compound  symmetry  functional  mean atomic volume [Å³ per atom]  observed
Y₂Sc₄AlN₇  Imm2  PET-OMat-S (machine-learned potential)  12.1  -
3C-SiC  F4̄3m  LDA  10.1  volume = 10.35 Å³/atom (diffraction)
RbLiS  P4/nmm  GGA-PBEsol  22.9  volume = 23.67 Å³/atom (diffraction)
B₃P₂Sb  P3m1  GGA-PBE  13.9  -
Ca4PAsI2  C2/m  PBE+D3(BJ)  29.4  -
CdZnSe2  P3m1  PET-MAD-S 1.6 (machine-learned potential)  25.7  -
ScAlTaNbO₈  P2  MACE-MPA-0 (machine-learned potential)  11.2  -
PtNiSi2  Pmn21  GGA-PBE  13.9  -